Computed values

At the mBEEF level, Mn2CoGe (space group F-43m, #216) (remark: doubtful: the run may have ended in a false, metastable or unconverged electronic or spin state) shows a net magnetic moment μ of 2.24 μB/atom. In the lab, Mn2CoGe (F-43m) shows a saturation moment per atom of 0.7475 μB (polycrystal, 5 K, SQUID).
At the N12-SX level, Cs3NiO2 (space group P42/mnm, #136) shows a net magnetic moment μ of 0.17 μB/atom.